We ran r2SCAN meta-GGA on SrCuZn2Sn (space group Imm2, #44) and found that its bulk resistivity at room temperature is 21.0 μΩ·cm.

We ran HSE06 hybrid DFT on Pt2CuAl6 (space group P-3m1) and found that its density of states within about 0.2 eV of the Fermi energy is 0.286 states/eV per atom.

We ran DFT (PBEsol) on Sc2InAlN4 (space group Pm, #6) (+2% strain applied along the [010] axis) and found that its volume per atom is 13.3 A^3/atom.

When Sr4P2ClBr (space group P2/m, #10) is calculated with GAM, the enthalpy of formation is -1.32 eV/atom.

We ran N12 on ScNiAl2 (space group Cmcm, #63) and found that its density of states within about 0.2 eV of the Fermi energy is 0.448 states/eV per atom.

When BaSrScAsO6 (space group F-43m, #216) is calculated with HSE06 hybrid DFT, the calculated VBM–CBM gap is 5.00 eV.

When ZnIn2SnO6 (space group R3) (+2.4% uniaxial strain along [0001], other dimensions held) is calculated with PBEsol+D3, the energy relative to the unstrained structure is 4.736 meV/atom and the uniaxial normal stress (compression negative) is 4.688 GPa.

When BaSrZnSeO6 (space group F-43m, #216) is calculated with HSE06 hybrid DFT, the highest Γ-point phonon frequency of the simulation cell is 729.4 1/cm.

We ran MS-B86bl on TiRh4 (space group I4/mmm) (on the lattice of CrRh4) and found that its calculated VBM–CBM gap is 0.00 eV.

We ran DFT (PBEsol) on Pd5Ag4 (space group I4/mmm, #139) and found that its elastic stiffness constant C33 is 203.2 GPa, its elastic stiffness constant C44 is 80.79 GPa, its VRH Poisson's ratio is 0.350, its longitudinal wave velocity of the polycrystalline aggregate is 4.511 km/s, its polycrystalline transverse sound velocity is 2.166 km/s and its θD^el is 291.6 K.

When TaSi5C6 (space group P3m1, #156) is calculated with WC, the density of states within about 0.4 eV of the Fermi energy is 0.183 states/eV per atom.

We ran r2SCAN meta-GGA on Ba2CoIr3Cu2 (space group Pm, #6) and found that its enthalpy of formation is -0.17 eV/atom.

We ran vdW-DF3-opt2 on Sr3SSe2 (space group P-3m1, #164) and found that its volume per atom is 29.1 A^3/atom.

We ran DFT (PBEsol) on GaPOSeS2 (space group P1) and found that its polycrystalline transverse sound velocity is 2.300 km/s and its θD^el is 272.6 K.

We ran rMS-RPBEl on β-MgAgSb and found that its density of states within about 0.2 eV of the Fermi energy is 0.131 states/eV per atom.

When Zr4PtCu (space group I422, #97) is calculated with r2SCAN+rVV10, the volume per atom is 19.5 A^3/atom.

We ran r2SCAN+D3(BJ) on Mo2W2Se7S (space group Cm, #8) (-1.5% strain applied along the [001] axis) and found that its a is 26.61 Å, its b is 3.294 Å, its c-axis lattice parameter is 5.599 Å, its crystallographic density Dx is 7.921 g/cm³, its average nearest-neighbour interatomic distance is 2.485 Å and its shortest W–neighbor distance in the first coordination shell is 2.513 Å.

When CaSr3S4 (space group P4/mmm, #123) is calculated with DFT (PBEsol) (remark: doubtful), the electron band mass is 0.40 m_e.

We ran HSE06 hybrid DFT on K2AgRhF6 (space group Fm-3m, #225) and found that its calculated VBM–CBM gap is 3.71 eV.

We ran DFT (PBEsol) on Ga2S2Te (space group I4_1md, #109) (+1.5% isotropic strain within the (110) plane) and found that its volume per atom is 25.7 A^3/atom.

When open-framework Si (Si24) is calculated with DFT (PBEsol), the incompressibility is 82 GPa. In the lab, Si (Cmcm) shows a bulk modulus of 91 GPa (powder, synchrotron X-ray diffraction in a diamond anvil cell).

We ran DFT (PBEsol) on Au6Pd (space group P4/mmm) and found that its bulk resistivity at room temperature is 3.7 μΩ·cm.

We ran mBEEF on K2NaInI4 (space group P2/m, #10) (+0.75% strain applied along the [010] axis) and found that its energy relative to the unstrained structure is 0.126 meV/atom and its uniaxial normal stress (compression negative) is 0.146 GPa.

We ran HSE06+D3(BJ) on YBiS2Se (space group P2/m) and found that its electron band mass is 0.30 m_e.